First-principles data

When unstrained BaSb2O6 (P-31m) is measured, the volume is 15.59 Å³/atom (294 K, diffraction). Calculations on BaSb2O6 in P4/mmm (ε_biax = -2% in the (001) plane) with DFT (r2SCAN) yield a volume per atom of 13.6 Å^3/atom.
Calculations on K6O2Se in P-31m with DFT (r2SCAN) (remark: without LO-TO splitting) yield an ω_max(Γ) of 303 cm⁻¹.
Calculations on CsBrF2 in R-3m with DFT (PBEsol) yield an effective mass of electrons of 1.18 m0.
With SCAN+rVV10, we obtain for Pd3TeS5 in Cm a volume per atom of 18.9 Å^3/atom.
Calculations on BeCd2O3 in Imm2 with MACE-MPA-0+D3(BJ) (machine-learned potential) yield a lowest optical phonon frequency at Γ (imaginary shown as negative) of 67.03 cm⁻¹.
Calculations on MgHfGa2 in P4/mmm with DFT (r2SCAN) yield a density of electronic states g(E) within roughly 0.2 eV on either side of the Fermi level of 0.310 states/eV per atom, a mean Fermi speed of 7.655 10⁵ m/s, an orientationally averaged unscreened plasma frequency of 5.804 eV, a basal-plane Drude plasma energy ħω_p of 5.621 eV, a free-carrier plasma energy in the c direction of 6.154 eV and a directionally averaged resistivity–mean free path product of 13.65 10⁻¹⁶ Ω m².
Calculations on InB3Sb2As2 in Amm2 (ε_biax = -4.5% in the (001) plane) with PBEsol+D3(BJ) yield a computed VBM–CBM gap of 0.00 eV.
Calculations on CaY2O4 in Fd-3m with DFT (LDA) yield a volume per atom of 15.2 Å^3/atom.
Calculations on MgTa2O6 in P42/mnm (-1.6% uniaxial strain parallel to [110]) with DFT (r2SCAN) (remark: without LO-TO splitting) yield an ω_max(Γ) of 904 cm⁻¹.
With DFT (LDA), we obtain for ZnGeS3 in R-3 (remark: doubtful: it relaxed to a cell whose proportions differ from the given one's by over 8%) a formation energy from the elements of -0.50 eV atom⁻¹.
Calculations on In3As2Sb in P3m1 with PBEsol0 (remark: doubtful: the run may have ended in a false, metastable or unconverged electronic or spin state) yield a computed VBM–CBM gap of 0.39 eV.
Experimentally, AgAlO2 (P63/mmc) has a volume of 11.09 Å³/atom (diffraction). With r2SCAN+rVV10, we obtain for delafossite AgAlO2 in R-3m a volume per atom of 10.9 Å^3/atom.
Calculations on ZrTaSn2S8 in C2/m with DFT (r2SCAN) (remark: without LO-TO splitting) yield an ω_max(Γ) of 354 cm⁻¹.
Calculations on Mo2Si in P-31m with TM yield a density of electronic states g(E) within roughly 0.2 eV on either side of the Fermi level of 0.449 states/eV per atom.
With hybrid DFT (HSE06), we obtain for Hf2ZrIr6Pt3 in C2/m (ε_biax = +1.5% in the (001) plane) a density of electronic states g(E) within roughly 0.4 eV on either side of the Fermi level of 0.338 states/eV per atom, a strain energy of 13.36 meV atom⁻¹ and a half-trace of the in-plane stress tensor (compression negative) of 8.883 GPa.
With DFT (PBEsol), we obtain for NaGaS2 in P-3m1 a Debye temperature ΘD from the average sound velocity of 373.5 K.
Calculations on LiYS2 in P3m1 with DFT (r2SCAN) yield a computed lowest direct bandgap of 3.623 eV.
Calculations on LiRbNa2Se2 in P4mm with DFT (r2SCAN) yield a volume per atom of 28.0 Å^3/atom.
With PBE0, we obtain for Rb2ZnSnTe4 in I-42m (in the unit cell of Rb2ZnGeTe4) a computed VBM–CBM gap of 2.20 eV.
Calculations on Be2PAt in I-42d with PET-MAD-S 1.6+D3(BJ) (machine-learned potential) yield a bulk elastic modulus of 55 GPa.
Calculations on Ni5InP in P4/mmm with PET-OMat-S (machine-learned potential) yield a Hill-averaged shear modulus GH of 70.09 GPa, a modulus of elasticity (Hill average) of 185.2 GPa, an elastic stiffness coefficient c11 of 247.1 GPa, an elastic stiffness coefficient c12 of 150.9 GPa, an elastic stiffness coefficient c13 of 121.7 GPa and an elastic stiffness coefficient c33 of 267.9 GPa.
With DFT (PBEsol), we obtain for Zr2Pd2AlSb in I-42d a bulk elastic modulus of 131 GPa.
With vdW-DF, we obtain for AgAuSe2 in C2/m (on the lattice of AgAuS2) (remark: doubtful: it relaxed to a cell whose proportions differ from the given one's by over 8%) a density of electronic states g(E) within roughly 0.2 eV on either side of the Fermi level of 0.148 states/eV per atom.
Calculations on SnGe4C in P3m1 with hybrid DFT (HSE06) yield a bulk elastic modulus of 75 GPa.
When CdZn5Se6 (alloy, F-43m) is measured, the band gap is 2.43 eV (295 K, free-exciton photoluminescence). With DD-RSH-CAM, we obtain for CdZn5Se6 in R3m a computed lowest direct bandgap of 2.414 eV.
With DFT (r2SCAN), we obtain for CsSbBr6 in R-3 a volumetric mass density of 4.220 g/cc, an average nearest-neighbor distance of 2.735 Å, a cell length a of 10.36 Å, a unit-cell parameter c of 9.318 Å and an average distance from the Br site to its first coordination shell of 2.585 Å.
Calculations on SrSn5 in P6/mmm with hybrid DFT (HSE06) yield a formation energy from the elements of -0.21 eV atom⁻¹.
With DFT (PBEsol), we obtain for CoNiB2 in Amm2 (at a pressure of 12 GPa) an e-ph coupling constant of 0.334 and an electron mean free path at 300 K of 6.689 nm.
Calculations on In3AlN4 in Pm with hybrid DFT (HSE06) yield a computed VBM–CBM gap of 1.46 eV.
With HSEsol, we obtain for Ni4Au in C2/m a computed VBM–CBM gap of 0.00 eV.
Calculations on CsAg5Bi2 in P3m1 with PET-MAD-S 1.6 (machine-learned potential) yield a lowest optical phonon frequency at Γ (imaginary shown as negative) of 13.56 cm⁻¹.
With HISS, we obtain for Mo2P3 in P-6m2 (+2.25% biaxial strain in the (0001) plane) a volume per atom of 15.5 Å^3/atom.